First-principles data

We ran DFT-PBEsol on trigonal Ga<sub>6</sub>N<sub>3</sub>P<sub>2</sub>As [P3m1] and found that its average volume per atom is 15.8 A^3/atom. We ran PET-OMat-S (machine-learned potential) on orthorhombic tin hafnium oxide SnHfO<sub>4</sub> [Pnc2] and found that its average volume per atom is 12.4 A^3/atom. We ran DFT (r2SCAN) on rhombohedral HfCrCSi [R3m] (external pressure of 6 GPa) and found that its average volume per atom is 12.7 A^3/atom. When tetragonal calcium scandium tantalum oxide Ca<sub>2</sub>ScTaO<sub>6</sub> [P4/mmm] is calculated with SevenNet-0 (machine-learned potential), the average volume per atom is 13.2 A^3/atom. We ran DFT (r2SCAN) on tetragonal ZrO<sub>2</sub> and found that its average volume per atom is 11.3 A^3/atom. In experiments on it, the volume is 11.16 Å³/atom (diffraction). When orthorhombic Pt-Ga-Al compound Pt<sub>4</sub>Ga<sub>7</sub>Al [Amm2] is calculated with PET-OMat-S (machine-learned potential), the average volume per atom is 18.0 A^3/atom. When rhombohedral NaAgClBr [R3m] (biaxially strained by +0.75% in the (0001) plane) is calculated with DFT-PBEsol, the average volume per atom is 22.8 A^3/atom. When tetragonal LaSi<sub>2</sub>TaO<sub>8</sub> [I-4m2] is calculated with DFT-PBE, the average volume per atom is 12.1 A^3/atom. When rhombohedral Pb<sub>2</sub>SSe [R-3m] is calculated with MACE-MPA-0 (machine-learned potential), the average volume per atom is 28.7 A^3/atom. We ran DFT-PBEsol on TiO2(B) [C2/m] and found that its average volume per atom is 11.8 A^3/atom. In the lab, TiO2 (P42/mnm) shows a volume of 10.41 Å³/atom (diffraction). When orthorhombic titanium niobium nitride Ti<sub>2</sub>NbN<sub>3</sub> [Immm] (under uniaxial strain of -0.75% in the [100] direction) is calculated with PET-OMat-S (machine-learned potential), the average volume per atom is 10.1 A^3/atom. When CdZnSeTe [R3m] is calculated with DFT-PBEsol, the average volume per atom is 22.5 A^3/atom. We ran MACE-MPA-0 (machine-learned potential) on zinc-blende CdSe [F-43m] (-0.5% uniaxial strain along [110]) and found that its average volume per atom is 30.3 A^3/atom. In the lab, unstrained CdSe (P63mc) shows a volume of 28.05 Å³/atom (diffraction). We ran DFT-PBE on monoclinic molybdenum cobalt nickel silicide Mo<sub>2</sub>CoNiSi<sub>8</sub> [P2/m] (external pressure of 4 GPa) and found that its average volume per atom is 14.1 A^3/atom. When Si2GeO6 [C222] (+1.2% biaxial strain in the (100) plane) is calculated with rigid-ion Morse (force field), the average volume per atom is 15.1 A^3/atom. When orthorhombic CsPbIClBr [Pmmm] is calculated with MACE-MPA-0 (machine-learned potential), the average volume per atom is 44.6 A^3/atom. When Tl2SiF6 [Fm-3m] (-1% biaxial strain in the (111) plane) is calculated with rev-vdW-DF2, the average volume per atom is 17.0 A^3/atom. When orthorhombic gallium aluminum nitride Ga<sub>2</sub>AlN<sub>3</sub> [Immm] (under uniaxial strain of -1% in the [100] direction) is calculated with DFT-PBEsol, the average volume per atom is 9.0 A^3/atom. We ran CHGNet 0.3.0 (machine-learned potential) on InNbS4 [Cmmm] (at 6 GPa) and found that its average volume per atom is 21.4 A^3/atom. We ran SevenNet-l3i5 (machine-learned potential) on IrCoNi2Si8 [P2/m] and found that its average volume per atom is 13.7 A^3/atom. When orthorhombic hafnium tantalum nitride Hf<sub>5</sub>TaN<sub>6</sub> [Amm2] is calculated with SevenNet-0 (machine-learned potential), the average volume per atom is 11.5 A^3/atom. When trigonal GeSiC<sub>2</sub> [P3m1] (biaxially strained by -1% in the (0001) plane) is calculated with DFT (LDA), the average volume per atom is 10.8 A^3/atom. We ran DFT (r2SCAN) on tetragonal Pt-Ni-Al compound PtNi<sub>3</sub>Al<sub>4</sub> [P4/mmm] and found that its average volume per atom is 12.4 A^3/atom. When orthorhombic Mo-Al compound MoAl [Cmmm] (under uniaxial strain of +3% in the [100] direction) is calculated with PET-OMat-S (machine-learned potential), the average volume per atom is 15.4 A^3/atom. When CsFeS2 [Immm] (-1.5% biaxial strain in the (001) plane) is calculated with SevenNet-0 (machine-learned potential), the average volume per atom is 29.0 A^3/atom. When unstrained CsFeS2 (Immm) is measured, the volume is 28.79 Å³/atom (diffraction). When antiperovskite La3InN [Pm-3m] is calculated with DFT (r2SCAN), the average volume per atom is 27.1 A^3/atom. In the lab, it shows a volume of 26.96 Å³/atom (diffraction). When wurtzite SiC (under uniaxial strain of -3% in the [1-100] direction) is calculated with MEAM (force field), the average volume per atom is 10.2 A^3/atom. In experiments on unstrained SiC (P63mc), the volume is 10.34 Å³/atom (diffraction). When orthorhombic Ge<sub>2</sub>SSe [Pmn2<sub>1</sub>] is calculated with rev-vdW-DF2, the average volume per atom is 22.3 A^3/atom. We ran MACE-MPA-0 (machine-learned potential) on HfTaNbC3 [P3m1] and found that its average volume per atom is 11.6 A^3/atom. We ran DFT (LDA) on Cd2ZnF6 [P-3m1] and found that its average volume per atom is 11.6 A^3/atom. When hexagonal zirconium nitride ZrN [P6<sub>3</sub>/mmc] (biaxially strained by -1.5% in the (11-20) plane) is calculated with SCAN, the average volume per atom is 11.8 A^3/atom. In the lab, unstrained ZrN (Fm-3m) shows a volume of 11.99 Å³/atom (diffraction). We ran DFT-PBE on monoclinic zirconium titanium oxide ZrTiO<sub>4</sub> [P2<sub>1</sub>/m] (biaxially strained by -1.5% in the (100) plane) and found that its average volume per atom is 10.9 A^3/atom.